DFT results

## monoclinic AuAsS2 (Pm, #6), using the AuPS2 cell parameters
r2SCAN+D4 results
calculated E_g: 0.46 eV

## ScPtP (F-43m)
HSE06 results
calculated E_g: 0.70 eV

## SnPtS3Se (Cm), +3% uniaxial strain along [001]
r2SCAN+rVV10 results
calculated E_g: 0.61 eV

## hexagonal AgCuS (silver copper sulfide) (P6_3/mmc, #194), using the NaCuS cell parameters
SCAN results
calculated E_g: 0.00 eV
lab value: unstrained AgCuS (room-temperature orthorhombic (beta), Cmc21): band gap = 0.9 eV (optical diffuse reflectance)

## tetragonal ZnMg2Se2Te (I-4m2, #119), using the Cd2ZnSe2Te cell parameters
LMBJ results
calculated E_g: 2.60 eV

## MgYIr2Ga2 (P-3m1)
WC results
calculated E_g: 0.00 eV

## tetragonal CdSiP2 (I-42d, #122), +2% (100) biaxial strain
optB88-vdW results
calculated E_g: 1.59 eV
lab value: unstrained CdSiP2 (chalcopyrite, I-42d): band gap = 2.2 eV (298 K)

## rhombohedral GaAlN2 (gallium aluminum nitride) (R-3m, #166)
DD-r2SCANH results
calculated E_g: 4.23 eV

## tetragonal intermetallic CaMgIn (P4/nmm, #129), at a pressure of 1 GPa
LDA results
calculated E_g: 0.00 eV

## orthorhombic AlCsSeS (Ama2, #40)
r2SCAN50 results
calculated E_g: 6.35 eV

## triclinic SiGe3O8 (P1, #1)
vdW-DF3-opt1 results
calculated E_g: 4.10 eV

## rhombohedral BiFeO3 (bismuth iron oxide) (R-3c, #167)
LDA+U results
calculated E_g: 0.91 eV

## IrPdO4 (Cmmm), +2.25% biaxial strain in the (001) plane, other dimensions held
BLYP results
calculated E_g: 0.00 eV

## monoclinic ZnSrSO5 (C2/c, #15)
HSE06 results
calculated E_g: 3.41 eV

## In2GaTeSe2 (P3m1), -1.6% uniaxial strain along [11-20]
r2SCAN+SOC results
calculated E_g: 0.16 eV

## trigonal AlBP2 (P3m1, #156)
HSE06 results
calculated E_g: 1.20 eV

## rhombohedral Sn3HfS5Se3 (R3m, #160)
HSE12s results
calculated E_g: 1.13 eV

## cubic W (Pm-3n, #223), +0.75% (001) biaxial strain
PBEsol results
calculated E_g: 0.00 eV
lab value: unstrained W (β, Pm-3n): band gap = 0 eV (a metal, no gap)

## orthorhombic intermetallic Ba2Ag2Al (Immm, #71)
HSE12s results
calculated E_g: 0.00 eV

## hexagonal perovskite NiBaO3, ε_[0001] = -3%, uniaxial
LDA results
calculated E_g: 1.02 eV

## monoclinic GaInNAs (Pm, #6)
HSE06 results
calculated E_g: 0.00 eV

## monoclinic Bi2Se2ICl (Cm, #8)
HSE06+D3(BJ) results
calculated E_g: 1.90 eV

## cubic Na3TeF (Pm-3m, #221)
mBEEF results
calculated E_g: 3.31 eV

## monoclinic Ca6S5Se (C2/m, #12), at a pressure of 4 GPa
LDA results
calculated E_g: 1.96 eV